Computed values

Compound  Symmetry  Case  Theory  Calculated minimum vertical gap between the valence and conduction bands [eV]  lab value
Tl2CdSnSe4  I-42m  structure relaxed with r2SCAN+rVV10  PBEsol-1/2  1.89  band gap 1.39 eV (optical)
scheelite-type CaMoO4  -  based on the r2SCAN crystal structure  evGW0  6.04  band gap 3.79 eV (tetragonal scheelite, powder, UV-vis diffuse reflectance)
hexagonal Na3Sb  -  structure relaxed with r2SCAN+rVV10  QSGW  1.86  band gap 1.1 eV (α)
Nb3Se5Cl7  P21/m  on the r2SCAN+rVV10 structure  G0W0@r2SCAN  2.30  band gap 1.49 eV (monoclinic, 300 K)
Tl4Ta2S11  P-1  structure relaxed with r2SCAN+rVV10  DFT-HSE06  2.19  -
BeTe  F-43m  on the r2SCAN structure  evGW0  5.18  smallest direct gap 4.1 eV (zinc blende, 300 K, optical reflection)
chalcopyrite ZnGeAs2  -  based on the r2SCAN crystal structure  r2SCANh  1.08  band gap 1.15 eV
scheelite CaWO4  -  -  LAK  4.76  -